At the DFT (r2SCAN) level, In3P2As (space group Imm2) shows a V/N of 26.6 Å^3/atom. According to DFT-PBEsol, AuCuSb2 (space group P-3m1) has a V/N of 20.9 Å^3/atom. At the DFT (r2SCAN) level, hexagonal ordered Mg1.5Zn0.5In (space group P-62m) shows a V/N of 21.7 Å^3/atom. At the RPBE level, orthorhombic HgZn2Se3 (space group Imm2) shows a V/N of 27.5 Å^3/atom. According to DFT-PBEsol, GaVC2 (space group P3m1) has a V/N of 11.5 Å^3/atom. At the PET-OMat-S (machine-learned potential) level, Au2PbP2 (space group Cmcm) shows a V/N of 21.7 Å^3/atom. As measured, it has a volume of 20.64 Å³/atom (diffraction). At the MACE-MPA-0 (machine-learned potential) level, monoclinic Cu4Mn2SiGeS8 (space group Pm) shows a V/N of 19.1 Å^3/atom. At the DFT (r2SCAN) level, cubic lithium sulphide shows a V/N of 15.4 Å^3/atom. Experimentally, it has a volume of 15.62 Å³/atom (diffraction). According to PET-MAD-S 1.6 (machine-learned potential), hcp Ru (space group P63/mmc) has a V/N of 13.5 Å^3/atom. In experiments on it, the volume is 13.57 Å³/atom (diffraction). At the DFT-PBEsol level, K2AgBi (space group Cmcm) shows a V/N of 34.4 Å^3/atom. In the lab, K2AgBi (C2221) shows a volume of 35.01 Å³/atom (diffraction). At the MACE-MPA-0 (machine-learned potential) level, Ta5NbCN2 (space group P1) shows a V/N of 13.8 Å^3/atom. According to DFT-PBEsol, monoclinic In3GaN3As (space group Cm) has a V/N of 17.1 Å^3/atom.